Simulation summary

Formula, Space group, Case, Functional, Remark, Result, expt.
CoCrO3, "R-3, #148", -, revPBE0, -, maximum local spin moment 2.584 μ_B, -
CaMn2NAs, "Cmcm, #63", -, optB88-vdW, -, maximum local spin moment 1.969 μ_B, -
CaMnF6, "R-3, #148", "biaxially strained by +1.5% in the (0001) plane, cell otherwise fixed", WC, -, maximum local spin moment 2.649 μ_B, -
BaSrLaRuO6, "R3, #146", uniaxial strain ε = +3% along [11-20], HSE06, not the ground state, "maximum local spin moment 1.889 μ_B; strain energy 5.255 meV/atom; uniaxial stress (+ tensile, − compressive) 3.838 GPa", -
CrFeF6, R-3, -, PBEsol+U, not the ground state, maximum local spin moment 4.516 μ_B, -
RbCrF6, "R-3, #148", -, mBJ, -, maximum local spin moment 0.818 μ_B, -
LiFeHf2O6, "R3, #146", constrained to the LiFeTi2O6 lattice, PBEsol, -, maximum local spin moment 3.824 μ_B, -
Fr2MoAgBr6, Fm-3m, -, optB88-vdW, -, maximum local spin moment 2.527 μ_B, -
WCrO4, Immm, -, HSE06, -, maximum local spin moment 2.570 μ_B, -
O, P42/mnm, at 4.5 GPa, r2SCAN+D3(BJ)-ATM, -, maximum local spin moment 0.657 μ_B, -
1T-MnO2, -, -, HSE06, -, maximum local spin moment 2.822 μ_B, MnO2 (P42/mnm): ordered moment 2.34 μB (for Mn)
VS2, "R3m, #160", -, HISS, -, maximum local spin moment 1.119 μ_B, -
K2CoF2Br2, "C2/m, #12", ε_biax = +2% in the (001) plane, PBEsol+SOC, -, maximum local spin moment 2.542 μ_B; max. abs. orbital moment on a single atom 0.192 μ_B, -
NaCoF6, "R-3, #148", -, BLYP, -, maximum local spin moment 1.312 μ_B, -
NiAl2S4, "C2/m, #12", -, optB86b-vdW, -, maximum local spin moment 1.195 μ_B, -
Ba2ScRuO6, "Fm-3m, #225", -, rSCAN, not the ground state, maximum local spin moment 2.011 μ_B, "ordered moment 2.04 μB (for Ru, 3 K, neutron powder diffraction)"